Formula; Space group; System; Functional; Result; experiment
orthorhombic potassium vanadium trioxide; No. 57; -; the Bethe-Salpeter equation (on r2SCAN's bands); "Eb^BSE (lowest singlet exciton) 2.111 eV; energy spacing from the lowest singlet exciton (S1) to the first nondark one 4 meV; ΔEST 372.6 meV"; -
tetragonal KGa₂AsSe₂; No. 115; -; r2SCAN+rVV10; magnetization M 0.00 μ_B/atom; -
rhombohedral palladium aluminum silicide Pd₄Al₃Si; No. 146; -; DFT (r2SCAN); magnetization M 0.00 μ_B/atom; -
orthorhombic aurous sulfate; No. 68; -; hybrid DFT (HSE06); calculated energy band gap 2.15 eV; -
Ti2TaGe2; Cmmm; -; DFT (r2SCAN); calculated energy band gap 0.00 eV; -
cubic radium samarium tantalum oxide Ra₂SmTaO₆; No. 225; -; DFT (r2SCAN); "high-frequency relative permittivity 4.34; lowest optical phonon frequency ω_opt(Γ) 48 cm^-1; highest optical phonon frequency for q → 0 including the nonanalytic term 803 cm^-1; mean wavenumber of the polar vibrational modes 118 cm^-1"; -
monoclinic cesium potassium indium phosphide CsK₂InP₂; No. 12; temperature: 300; Boltzmann equation in PET-MAD, on a structure that the potential relaxed and DFT didn't; "off-diagonal share of the lattice thermal conductivity at 300 K in an MLIP-based BTE calculation 15 %; relative weight of the four-phonon channel in the scattering of phonons that carry heat, from MLIP-based Boltzmann transport at 300 K 13 %; thermal-conductivity-weighted median phonon mean free path at 300 K from the BTE with a machine-learning interatomic potential 16.7 nm"; -
tetragonal Ca-Hg compound Ca₅Hg₃; No. 140; -; DFT (r2SCAN); "current spin polarization (I_maj − I_min)/(I_maj + I_min) 0.0 %; ħω_p (minimum over directions) 2.70 eV; plasma frequency maximized over polarization directions 3.09 eV; ρλ figure of merit 23.6 10⁻¹⁶ Ω m²; resistivity–mean free path product along the most favorable axis 20.6 10⁻¹⁶ Ω m²; ρλ figure of merit along the least favorable axis 25.5 10⁻¹⁶ Ω m²"; -
WO3; P212121; -; DFT (r2SCAN); magnetization M 0.00 μ_B/atom; -
monoclinic silver gold oxide AgAuO₂; No. 14; -; hybrid DFT (HSE06); calculated energy band gap 1.88 eV; -
Ti3H4Se8; P-1; element: Se; r2SCAN, with a core hole; "mean Se 3d5/2 BE (with core hole) 53.70 eV; site-to-site spread in Se 3d5/2 binding energy (max − min) 1.57 eV"; -
trigonal radium magnesium antimonide RaMg₂Sb₂; No. 164; -; r2SCAN+rVV10; formation energy per atom -0.90 eV atom⁻¹; -
tetragonal barium thallium germanide Ba₅TlGe₂; No. 140; -; DFT (r2SCAN); rms group velocity of electrons at the Fermi energy 2.50 10⁵ m/s; -
monoclinic MgCl₂·2H₂O; No. 12; -; the Bethe-Salpeter equation for an X-ray absorption spectrum (on r2SCAN's bands); σ_abs at the first O K-edge XAS peak (BSE) 0.976 Mb; -
cubic Ti-Ru-Rh-In compound TiRuRhIn; No. 216; -; isotropic Eliashberg theory in r2SCAN; isotropic Eliashberg Tc (r2SCAN) 0.0 K; -
AgTiO(AsO4); P21/c; -; hybrid DFT (HSE06); calculated Eg (direct) 3.54 eV; -
hexagonal Hf-Ru-Rh-Sn compound Hf₃RuRh₂Sn₃; No. 189; element: Sn; a learned potential, harmonic, on a structure that the potential relaxed and DFT didn't; "lowest Γ-point optical phonon frequency from a machine-learned potential (negative if imaginary) 87 cm^-1; highest Γ-point phonon frequency without LO-TO splitting (machine-learning potential) 234 cm^-1; MLIP-predicted frequency of the softest cell-doubling mode (negative for an unstable mode) -160 cm^-1; most negative phonon frequency (MLIP, 0 if no imaginary modes) -160 cm^-1; maximum phonon frequency (machine-learning potential) 241 cm^-1"; -
cubic rubidium palladium hydride RbPdH₃; No. 221; -; DFT (r2SCAN); "ρ_calc 5.55 g/cm^3; cohesive energy of the solid 2.49 eV atom⁻¹; DOS(EF) 0.154 per eV per atom"; -
BaCu6P2; P4/mmm; -; r2SCAN, from the optical spectrum; conduction-electron plasma energy 4.50 eV; -
monoclinic Mg₈H₁₅F; No. 8; -; hybrid DFT (HSE06); calculated energy band gap 5.63 eV; -
hexagonal Rh-Pb-Sn compound Rh₃PbSn₂; No. 189; -; phonons alone in r2SCAN, at 300 K; electron mean free path λ at 300 K (r2SCAN) 19.9 nm; -
hexagonal potassium lithium fluoride KLi₂F₃; No. 189; -; r2SCAN+rVV10; magnetization M 0.00 μ_B/atom; -
monoclinic sodium metathioantimonite; No. 7; -; hybrid DFT (HSE06); E_hull (compound itself excluded from the hull) 22 meV per atom; -
WO2I2·H2O; Pmn21; -; r2SCAN+rVV10; volume 18.5 Å³/atom; -
orthorhombic radium gallium sulfide RaGa₂S₄; No. 66; -; DFT (r2SCAN); "ρ_calc 4.28 g/cm^3; E_hull (compound itself excluded from the hull) -20 meV per atom; cohesive energy of the solid 4.08 eV atom⁻¹"; -
CdSb2S4; R-3m; -; r2SCAN+rVV10; magnetization M 0.00 μ_B/atom; -
monoclinic Rb₂(NO₂)(OH)·H₂O; No. 6; -; r2SCAN+rVV10; volume 14.3 Å³/atom; -
tetragonal SrGe₂P₂; No. 105; start: r²SCAN; G0W0@r2SCAN; "minimum direct band gap Eg (G0W0 on r2SCAN) 1.38 eV; G₀W₀/r²SCAN gap difference Eg(direct) − Eg(fundamental) 0.12 eV"; -
hexagonal titanium palladium nitride Ti₂PdN; No. 194; -; DFT (r2SCAN); "ħω_p (r²SCAN) 3.98 eV; line resistivity at 8 nm linewidth and 300 K (square cross-section, r2SCAN) 41.4 μΩ·cm; electrical resistivity due to phonon scattering at 77 K, calculated with Ziman's formula and the r2SCAN functional 4.17 μΩ·cm; temperature coefficient of resistivity (TCR) due to electron-phonon scattering at 300 K, calculated with r2SCAN 0.40 % per K; Drude relaxation time at 300 K (r2SCAN) 8.9 fs; electrical resistivity anisotropy ratio (max/min) 1.44"; -
SeO2; Pbca; -; r2SCAN+rVV10; volume 14.0 Å³/atom; SeO2 (P42/mbc): volume 14.58 Å³/atom (139 K, diffraction)
orthorhombic sodium silver telluride NaAgTe; No. 62; -; DFT-PBE; calculated Eg (direct) 0.36 eV; -
Na5MgSnSb; P-6m2; start: HSE06; GW (G0W0@HSE06); calculated energy band gap 0.81 eV; -